{"formula": "Pt₁₅Sn₁₄S₁₈", "sg": "R3, no. 146", "xc": "HSE06", "calculated band gap [eV]": 0.35}
{"formula": "LuNbO₄", "sg": "I4₁/amd, no. 141", "xc": "HSE06", "calculated band gap [eV]": 5.74}
{"formula": "ZrI2", "sg": "P63/mmc", "xc": "HSEsol", "calculated band gap [eV]": 0.78, "measured": "ZrI2 (α (β-MoTe2 type), P21/m): band gap 0.1 eV (approximate, electrical)"}
{"formula": "SrCN₂", "sg": "C2/m, no. 12", "xc": "r2SCANh", "calculated band gap [eV]": 4.83}
{"formula": "CdIr₂Se₄", "sg": "Fd3̄m, no. 227", "xc": "evGW0", "calculated band gap [eV]": 1.52}
{"formula": "CdAlSbTe", "sg": "R3m, no. 160", "xc": "HSE06", "calculated band gap [eV]": 1.70}
{"formula": "Cs2BaW2O8", "sg": "C2/c", "xc": "HSE06", "calculated band gap [eV]": 6.58}
{"formula": "CoNi2", "sg": "Immm", "xc": "r²SCAN", "calculated band gap [eV]": 0.00}
{"formula": "NaAu", "sg": "P6₃/mmc, no. 194", "xc": "HSE06", "calculated band gap [eV]": 0.00}
{"formula": "KRhTe₂", "sg": "R3̄m, no. 166", "xc": "HSE06", "calculated band gap [eV]": 1.01}
{"formula": "Li₂GeSe₃", "sg": "Amm2, no. 38", "xc": "DD-r2SCANH with spin-orbit coupling", "calculated band gap [eV]": 1.84}
{"formula": "MgCr₂O₄", "sg": "Fd3̄m, no. 227", "xc": "HSE06", "calculated band gap [eV]": 4.76, "measured": "MgCr2O4 (Fd-3m): band gap 2.98 eV (nanostructure)"}
{"formula": "LiAsSe₂", "sg": "P2₁/c, no. 14", "xc": "r2SCAN+rVV10", "calculated band gap [eV]": 0.57, "measured": "LiAsSe2 (Cc): band gap 1.11 eV (powder)"}
{"formula": "Ba₂Zr₇O₁₆", "sg": "R3̄, no. 148", "xc": "HSE06", "calculated band gap [eV]": 5.43}
{"formula": "B₂BiAs", "sg": "P4̄m2, no. 115", "xc": "HSE06", "calculated band gap [eV]": 0.85}
{"formula": "AgThNSe", "sg": "P4/nmm", "xc": "r²SCAN", "calculated band gap [eV]": 1.24}